Calculated properties

NiRbCsO$_{2}$ (Cmcm) by HSE06 hybrid DFT => computed band-gap energy 3.9 eV
CsPSSe$_{2}$ (Immm) by r2SCAN meta-GGA (remark: doubtful) => electron effective mass 0.91 m_e
Tl$_{2}$CuAgS$_{4}$ (I$\bar{4}$2m), +1.2% biaxial strain in the (001) plane by HSE06 hybrid DFT => V/N 24 Å³ per atom
Al$_{2}$GaP$_{2}$Sb (Imm2) by r2SCAN meta-GGA => electron effective mass 0.20 m_e
MgRbH$_{2}$F (P4/mmm), +2.25% uniaxial strain along [110], other dimensions held by DFT (PBEsol) => strain energy 1.535 meV/atom, applied uniaxial stress (σ > 0 for tension) 1.892 GPa
CdB2PbO6 (R-3) by HSE06 hybrid DFT => computed band-gap energy 3.0 eV
GeSbSe$_{3}$ (R$\bar{3}$), +0.5% uniaxial strain along [1-100] by sX-LDA => computed direct band gap 0.361 eV
ZnFr$_{4}$Sb$_{2}$ (R$\bar{3}$m) by PET-MAD-S 1.6+D3(BJ) (machine-learned potential) => V/N 53 Å³ per atom
Li2CdPbBr6 (R3) by PET-OMat-S (machine-learned potential) => softest optical mode frequency at q = 0 (negative if unstable) 44.44 cm⁻¹
aluminium arsenate (AlAsO$_{4}$) (Cmcm) by HSE06 hybrid DFT => V/N 11 Å³ per atom; vs observed: AlAsO4 (P3121): volume = 13.61 Å³/atom (173 K, diffraction)
Ge$_{2}$Si (P$\bar{3}$m1) by r2SCAN meta-GGA => computed band-gap energy 0.6 eV
MgH$_{2}$CdO$_{2}$Cl$_{2}$ (P3m1) by r²SCAN+D4 => static dielectric constant κ 7
ZrIn$_{2}$H$_{6}$ (P$\bar{3}$m1) by r²SCAN+rVV10 (remark: without LO-TO splitting) => highest optical phonon frequency at Γ 1368 cm⁻¹
GaYCu$_{2}$S$_{4}$ (I$\bar{4}$) by HSE06 hybrid DFT (remark: doubtful) => directional harmonic mean hole mass ⟨1/m$_{h}$*⟩⁻¹ 1.771 m_e
Al$_{7}$PSb$_{6}$ (I$\bar{4}$m2) by r²SCAN+D4 => V/N 28 Å³ per atom
GaMn$_{2}$Si (Immm) by HSE06 hybrid DFT (remark: doubtful) => V/N 15 Å³ per atom